Calculated properties

Rb2BaThSe4 in P2/m; r2SCAN+D3(BJ)+SOC; formation energy: -2.0 eV per atom
BaRh2Sn in R-3m; WC (remark: doubtful: it includes the strain energy of another functional's geometry); formation energy: -0.4 eV per atom
InGaSe2Te in Cm; DFT (LDA); formation energy: -0.4 eV per atom
tetragonal strontium molybdate; revTPSS (remark: doubtful: it includes the strain energy of another functional's geometry); formation energy: -2.5 eV per atom [lab value: formation enthalpy = -1548 kJ/mol, or -2.674 eV/atom (powder, 298.15 K, solution calorimetry)]
MgCd3Hg2Te6 in P3m1; DFT-PBEsol; formation energy: -0.4 eV per atom
Mg2ScPd2 in C2/m; MACE-MPA-0 (machine-learned potential); formation energy: -0.6 eV per atom
Cu2SiTe3 in Imm2; MS1 (remark: doubtful: it includes the strain energy of another functional's geometry); formation energy: -0.1 eV per atom
Ag3Si in C2/m; DFT-PBEsol; formation energy: 0.1 eV per atom
InAl5As4P2 in P3m1; hybrid DFT (HSE06) (remark: doubtful: it includes the strain energy of another functional's geometry); formation energy: -0.6 eV per atom
CaGa3Al4 in P4/mmm; N12; formation energy: -0.1 eV per atom
Pt3SSe5 in P3m1; optB88-vdW; formation energy: -0.4 eV per atom
Ti3GaC in Cmcm; AM05 (remark: doubtful: it includes the strain energy of another functional's geometry); formation energy: -0.7 eV per atom
HfAgGa2 in P4/mmm; SCAN; formation energy: -0.4 eV per atom
PbCdSn2Te4 in P2/m; LAK; formation energy: -0.3 eV per atom
TiGe2O6 in P-31m; DFT-PBEsol; formation energy: -2.1 eV per atom
MgZnCd2Te4 in Cm; DFT (r2SCAN); formation energy: -0.7 eV per atom
In3BN4 in P-43m; DFT (r2SCAN); formation energy: -0.1 eV per atom
Al4NAs2Sb in I-4; hybrid DFT (HSE06); formation energy: -0.5 eV per atom
CdPtNiPb in F-43m; hybrid DFT (HSE06); formation energy: -0.1 eV per atom
Rb2I2Br3Cl in R3m; SG4; formation energy: -1.0 eV per atom
K2AgIrCl6 in P-3m1; SCAN (remark: doubtful: it includes the strain energy of another functional's geometry); formation energy: -1.3 eV per atom
LaRh2B2N in I4/mmm; DFT-PBEsol; formation energy: -1.0 eV per atom
In4SnO8 in C2/m; vdW-DF-C09 (remark: doubtful: it includes the strain energy of another functional's geometry); formation energy: -1.6 eV per atom
VCu in Pm-3m; PET-OMat-S (machine-learned potential); formation energy: 0.3 eV per atom